| crystal | symmetry | system | measured | method | remark | result |
|---|---|---|---|---|---|---|
| TaCo2Al | Fm-3m | (110) surface, 4.2 Å film | - | LDA | - | work function φ 4.4 eV |
| InAu$_3$Sn(100) slab | Pmmn, orthorhombic | t$_{film}$ = 7.4 Å | - | MS1 | doubtful: it includes the strain energy of another functional's geometry | surface energy per unit area 0.6 J m-2 |
| BaMg$_2$FeH$_8$(10$\bar{1}$0) slab | P$\bar{3}$m1, trigonal | t$_{film}$ = 11.7 Å | - | HISS | - | calculated bandgap 4.4 eV |
| 4H-silver(11$\bar{2}$0) slab | - | t$_{film}$ = 4.3 Å | Ag (Fm-3m): work function 4.7 eV (photoelectric) | LDA | - | work function φ 4.7 eV |
| Y$_2$Pt$_2$In$_3$(001) slab | C2/m, monoclinic | t$_{film}$ = 13.6 Å | - | r²SCAN+SOC | - | DOS within ~0.2 eV of E$_F$ 0.565 states/eV per atom |
| CaRhBi | Pnma, orthorhombic | - | - | PET-OMAD-S (machine-learned potential) | - | K$_0$ 74 GPa |
| Cs$_2$TaCl$_6$ | P$\bar{3}$m1, trigonal | - | Cs2TaCl6 (Fm-3m): volume 30.10 Å³/atom (200 K, diffraction) | MS2 | - | average volume per atom 31 Å3/atom |
| HfTiN$_2$ | R$\bar{3}$m, rhombohedral | selenium atom occupying a nitrogen lattice site, 1 in every 14 substituted | - | HSE06 | - | substitution energy 4.3 eV |
| AgCuAl$_2$Te$_4$(100) slab | I$\bar{4}$2m, tetragonal | t$_{film}$ = 12.1 Å | - | HSE06 | - | surface energy per unit area 0.7 J m-2 |
| Y$_4$Ni$_3$Ga | Pmm2, orthorhombic | - | - | WC | - | DOS within ~0.4 eV of E$_F$ 0.791 states/eV per atom |
| Ca7MgC16 | Fmmm | - | - | HSE06 | - | average bond length from Ca to its 2 closest atoms 2.500 Å |
| CrRu3 | P63/mmc | (0001) surface, 4.2 Å film | - | LDA | doubtful: it includes the strain energy of another functional's geometry | surface energy per unit area 2.9 J m-2 |